Computed values

With HSE06+D3(BJ), we obtain for a freestanding sheet of Bi2S3 (bilayer, 180° twist, S on top of S) a calculated band gap of 1.56 eV.

Calculations on a sheet of WS2 (two layers, turned 180°, S over S) with PBEsol0 yield a calculated band gap of 2.89 eV.

Calculations on Cu2InGaO4 [P-3m1] (1/1 superlattice) with GGA-PBE yield a calculated band gap of 0.33 eV.

Calculations on a freestanding sheet of GeSb2Te4 with PBE+D2 yield a calculated band gap of 0.38 eV.

With PBE+D3(BJ), we obtain for a sheet of CdF2 (two layers, turned 180°, F over F) a calculated band gap of 3.62 eV.

With PBE+SOC, we obtain for a freestanding sheet of MoSeTe (parallel-stacked bilayer, Te on top of Mo) a calculated band gap of 0.59 eV.

Calculations on Mn2NiCuBi2 [P-4m2] with SCAN yield a calculated band gap of 0.00 eV.

With PBE0@PBE, we obtain for Mg2SeS [P4/mmm] (3 + 3 superlattice) a calculated band gap of 3.77 eV.

With HSE06@PBE, we obtain for a sheet of GaTe (two layers, parallel, Te over Ga) a calculated band gap of 1.36 eV.

Calculations on AlGaO3 [Cm] (2/2 superlattice) with HSE yield a calculated band gap of 4.88 eV. In experiments on AlGaO3 (alloy, R-3c), the band gap is 6.45 eV (film, XPS energy-loss onset).

Calculations on BaSrHfZrO6 [P4mm] (1/1 superlattice) with r²SCAN yield a calculated band gap of 3.94 eV.

With HSE06@PBE, we obtain for ordered Al0.5Ga0.5N [P-6m2] (3/3 superlattice) a calculated band gap of 2.94 eV.

Calculations on chalcopyrite CuGaS2 with GGA-PBEsol yield a calculated band gap of 0.55 eV. Experiment gives it a band gap of 2.4 eV (chalcopyrite).

Calculations on ordered Pt3Sb0.5As0.5 [P4/nmm] (2/2 superlattice) with rSCAN yield a calculated band gap of 0.00 eV.

Calculations on a freestanding sheet of SnS2 (parallel-stacked bilayer, S on top of S) with HSE yield a calculated band gap of 2.31 eV.

With HSE, we obtain for HfZrSO [P3m1] (1/1 superlattice) a calculated band gap of 0.00 eV.

With GGA-PBEsol, we obtain for LaYH2O4 [Pm] (1/1 superlattice) a calculated band gap of 3.85 eV.

With B3PW91, we obtain for Sn2SeS [Pmc21] (1 + 1 superlattice) a calculated band gap of 1.55 eV.

With DFT-LDA, we obtain for a freestanding sheet of ZnAl2S4 (2L, θ = 180°, S atop Al) a calculated band gap of 0.00 eV.

Calculations on half-Heusler TiPtGe [F-43m] with GW (G₀W₀@PBE) yield a calculated band gap of 1.23 eV.

With GW (G₀W₀@LDA), we obtain for WMoS2TeSe [P3m1] (1/1 superlattice) (remark: doubtful) a calculated band gap of 1.03 eV.

Calculations on a sheet of MoSe2 (two layers, parallel, Se over Se) with PBE+D2 yield a calculated band gap of 1.38 eV.

Calculations on a sheet of InS (two layers, turned 180°, S over a hollow) with HSE06@PBE yield a calculated band gap of 2.05 eV.

With PBE0, we obtain for CaMgCd2Cl8 [P2/m] (1/1 superlattice) a calculated band gap of 5.83 eV.